First-principles data

Q: What does G0W0 from HSE06 give for Ba2 Li2 O3 (No. 139)?
A: The minimum direct energy gap Eg from HSE06-based G₀W₀ is 4.65 eV and the smallest vertical gap relative to the band gap Eg, both from HSE06-based G₀W₀ is 0.24 eV.

Q: What does G0W0 from HSE06 give for Cd1 Na4 O3 (No. 2)?
A: The minimum direct energy gap Eg from HSE06-based G₀W₀ is 3.91 eV and the smallest vertical gap relative to the band gap Eg, both from HSE06-based G₀W₀ is 0.00 eV.

Q: What does G0W0 from HSE06 give for Cl6 I6 Pt3 Rb2 Ti1 (No. 2) (start: HSE06)?
A: The minimum direct energy gap Eg from HSE06-based G₀W₀ is 2.54 eV and the smallest vertical gap relative to the band gap Eg, both from HSE06-based G₀W₀ is 0.06 eV.

Task: estimate the G0W0 from HSE06 result for Cd5MnO4(OH)7F2 (P3m1).
Answer: minimum direct energy gap Eg from HSE06-based G₀W₀ 5.01 eV and smallest vertical gap relative to the band gap Eg, both from HSE06-based G₀W₀ 0.10 eV

Task: estimate the G0W0 from HSE06 result for YAl3N4 (Cm).
Answer: minimum direct energy gap Eg from HSE06-based G₀W₀ 5.00 eV and smallest vertical gap relative to the band gap Eg, both from HSE06-based G₀W₀ 0.58 eV

Q: What does G0W0 from HSE06 give for Cd2 Na6 O8 (No. 187)?
A: The minimum direct energy gap Eg from HSE06-based G₀W₀ is 3.64 eV and the smallest vertical gap relative to the band gap Eg, both from HSE06-based G₀W₀ is 0.00 eV.

Q: What does G0W0 from HSE06 give for ordered Cs0.5Li0.5Ge (No. 227) (start: HSE06)?
A: The minimum direct energy gap Eg from HSE06-based G₀W₀ is 1.49 eV and the smallest vertical gap relative to the band gap Eg, both from HSE06-based G₀W₀ is 0.00 eV.

Task: estimate the G0W0 from HSE06 result for Ag1 F4 Tl1 (No. 14).
Answer: minimum direct energy gap Eg from HSE06-based G₀W₀ 2.68 eV and smallest vertical gap relative to the band gap Eg, both from HSE06-based G₀W₀ 0.00 eV

Q: What does G0W0 from HSE06 give for Al5N6 (Imm2)?
A: The minimum direct energy gap Eg from HSE06-based G₀W₀ is 2.86 eV and the smallest vertical gap relative to the band gap Eg, both from HSE06-based G₀W₀ is 0.12 eV.

Task: estimate the G0W0 from HSE06 result for Rb4 S5 W1 (No. 11) (start: HSE06).
Answer: minimum direct energy gap Eg from HSE06-based G₀W₀ 2.57 eV and smallest vertical gap relative to the band gap Eg, both from HSE06-based G₀W₀ 0.08 eV

Q: What does G0W0 from HSE06 give for Al1 N1 (No. 203) (start: HSE06)?
A: The minimum direct energy gap Eg from HSE06-based G₀W₀ is 5.55 eV and the smallest vertical gap relative to the band gap Eg, both from HSE06-based G₀W₀ is 0.20 eV.
In experiments on Al1 N1 (F-43m), the smallest direct gap is 5.93 eV (film, spectroscopic ellipsometry).

Q: What does G0W0 from HSE06 give for As9 Si1 (No. 12) (start: HSE06)?
A: The minimum direct energy gap Eg from HSE06-based G₀W₀ is 2.60 eV and the smallest vertical gap relative to the band gap Eg, both from HSE06-based G₀W₀ is 0.03 eV.